Calculated properties

tetragonal Cs1 Ga2 Sb4 Ta8 in P4/mmm, tetragonal was studied in r²SCAN, where its calculated energy gap equals 0.00 eV.

trigonal Hf6 N2 O1 in P-31m, trigonal was studied in r²SCAN, where its calculated energy gap equals 0.00 eV.

Within r²SCAN, monoclinic B5 Mg1 O10 Tl1 in P21/c, monoclinic is found to have a calculated energy gap of 2.33 eV.

monoclinic Al2 Ge1 Li2 Te6 in C2, monoclinic was studied in DD-RSH-CAM with spin-orbit coupling, where its calculated energy gap equals 1.67 eV.

orthorhombic Ge1 Li1 Nb1 O5 in Pnma, orthorhombic was studied in r²SCAN, where its calculated energy gap equals 4.11 eV.

hexagonal Cl2 H12 Ra7 in P-6, hexagonal was studied in HSE, where its calculated energy gap equals 4.39 eV.

orthorhombic Al2 Ga1 Li1 N2 O2 in Pmc21, orthorhombic was studied in HSE, where its calculated energy gap equals 4.86 eV.

orthorhombic Ca2 O3 Sr1 in Fddd, orthorhombic was studied in HSE, where its calculated energy gap equals 5.08 eV.

Within HSE, orthorhombic Rb2 Se2 Zn1 in Ibam, orthorhombic is found to have a calculated energy gap of 3.16 eV.

rhombohedral Cd2 H6 Ru1 in R-3, rhombohedral was studied in r²SCANh, where its calculated energy gap equals 3.88 eV.

Within HSE, rhombohedral Cu1 O3 Ta1 in R-3c, rhombohedral is found to have a calculated energy gap of 2.20 eV. In experiments on it, the band gap is 2.23 eV (powder, diffuse reflectance).

Sr3Mg4ON4 in R-3m was studied in DD-r²SCANH with spin-orbit coupling, where its calculated energy gap equals 3.76 eV.

Within HSE, Ca2Mg2ThGe3O12 in I41/acd is found to have a calculated energy gap of 5.12 eV.

tetragonal As2 Ba1 Sn1 in I4/mcm, tetragonal was studied in r²SCANh, where its calculated energy gap equals 0.47 eV.

orthorhombic O5 Sn1 Zr2 in Iba2, orthorhombic was studied in HSE, where its calculated energy gap equals 3.34 eV.

Within HSE, tetragonal In1 Li1 S4 Zn2 in I-4, tetragonal is found to have a calculated energy gap of 3.10 eV.

Within HSE, monoclinic Ca4 S3 Te1 in P21/m, monoclinic is found to have a calculated energy gap of 2.22 eV.

Within r²SCAN, rhombohedral Hf4 K3 N16 Ti8 in R3m, rhombohedral is found to have a calculated energy gap of 0.00 eV.

3R-CuFeO2 was studied in HSE, where its calculated energy gap equals 1.93 eV. As measured, it has a band gap of 1.5 eV (delafossite, indirect, approximate).

Within HSE, ilmenite NiTiO3 in R-3, rhombohedral is found to have a calculated energy gap of 4.23 eV.

tetragonal Ca1 Sn1 Te2 in I41/amd, tetragonal was studied in r²SCAN+rVV10, where its calculated energy gap equals 0.92 eV.

Within HSE, monoclinic Gd20 O37 in C2/m, monoclinic is found to have a calculated energy gap of 4.68 eV.

Within HSE, Hf3AsN3 in C2/m is found to have a calculated energy gap of 0.84 eV.

monoclinic Br4 Cd1 In2 O2 in P21/c, monoclinic was studied in HSE, where its calculated energy gap equals 3.58 eV.